Calculated properties

* monoclinic ordered Si0.5Ge0.5 in P21/m, biaxially strained by +2% in the (001) plane: GW (G0W0@PBEsol) theoretical smallest direct gap 0.806 eV
* ZnAl2O4 spinel in Fd-3m: SevenNet-0 (machine-learned potential) volume 9.8 Å³ per atom [measured: volume = 9.44 Å³/atom (diffraction)]
* BaSrTi2O6 in P4mm, +1.2% uniaxial strain along [100]: GGA-PBE lattice constant c 8.122 Å, density 5.389 g/cm³, mean distance to the nearest neighbour 2.081 Å, shortest distance from O to its first shell of neighbours 1.813 Å, longest distance from O to its first shell of neighbours 2.010 Å, mean transverse strain -0.460 %
* orthorhombic PtNiSi2 in Pmn21, biaxially strained by -0.8% in the (001) plane: LDA density of states within about 0.2 eV of the Fermi level 0.280 states/eV per atom, energy relative to the unstrained cell 1.740 meV/atom, mean in-plane stress, positive in tension -2.450 GPa
* ZrSSe in P3m1: PBE+D3(BJ) elastic constant C33 44.33 GPa, elastic constant C44 8.13 GPa
* hexagonal OsBC in P63mc: optB86b-vdW density of states within about 0.2 eV of the Fermi level 0.496 states/eV per atom
* trigonal Ru2Ni in P-3m1: vdW-DF-C09 density of states within about 0.2 eV of the Fermi level 1.421 states/eV per atom, mean Fermi velocity 3.643 10⁵ m/s
* cubic YHg in Pm-3m, biaxially strained by +2% in the (001) plane: vdW-DF-cx volume 24.4 Å³ per atom [measured: unstrained YHg (Pm-3m): volume = 24.92 Å³/atom (diffraction)]
* orthorhombic Mg2ScTa in Pmm2, biaxially strained by -2% in the (001) plane: GGA-PBEsol longest distance from Ta to its first shell of neighbours 3.118 Å, strain normal to the (001) plane 2.475 %
* rhombohedral ScIn2GaO6 in R3: HSE theoretical smallest direct gap 4.401 eV
* SiO2 in Pna21, +3% biaxial strain in the (001) plane, other dimensions held: HSE06@PBE theoretical smallest direct gap 7.238 eV [measured: unstrained SiO2 (P42/mnm): optical gap = 8.75 eV (single crystal, 290 K, optical absorption threshold)]
* rutile TaO2: LAK density of states within about 0.2 eV of the Fermi level 0.350 states/eV per atom
* CuPt-ordered In2PAs in R3m, +2% biaxial strain in the (0001) plane, other dimensions held: GFN1-xTB (tight binding) energy relative to the unstrained cell 8.851 meV/atom, mean in-plane stress, positive in tension 2.498 GPa
* CSi3 in R3m: GGA-PBEsol volume 14.1 Å³ per atom
* cubic ordered Al0.75In0.25N in Pm-3m: GGA-PBEsol volume 9.6 Å³ per atom
* Sb in Im-3m: r²SCAN+D4 density of states within about 0.4 eV of the Fermi level 0.586 states/eV per atom, energy relative to the Pm-3m structure 255.8 meV/atom
* orthorhombic BaCu3O4 in Cmmm, sheared by +2.4% between the [100] and [001] axes: LDA density of states within about 0.2 eV of the Fermi level 0.372 states/eV per atom, energy relative to the unstrained cell 0.577 meV/atom, shear stress 0.513 GPa
* orthorhombic GaSb in Cmcm, under 2 GPa: LDA volume 21.9 Å³ per atom
* orthorhombic SbAlPAs in Pmm2: GGA-PBEsol volume 21.3 Å³ per atom
* B2 NiGa in Pm-3m, on the lattice of NiAl: GGA-PBE density of states within about 0.2 eV of the Fermi level 0.433 states/eV per atom, mean Fermi velocity 7.308 10⁵ m/s, largest spin moment on one atom 0.000 μB
* rhombohedral ordered LiZnP0.5As0.5 in R3m, biaxially strained by +1.2% in the (0001) plane: PBE+D4 theoretical smallest direct gap 0.857 eV
* orthorhombic TiMn2NbO8 in Cmmm: GGA-PBEsol (remark: not the ground state) density of states within about 0.4 eV of the Fermi level 0.390 states/eV per atom, spin polarisation near the Fermi level -39.83 %
* orthorhombic Ti3Mo3Al4 in Amm2: r²SCAN density of states within about 0.2 eV of the Fermi level 0.365 states/eV per atom
* CdHgMg2Se4 in Pmm2: GGA-PBE bulk modulus 44 GPa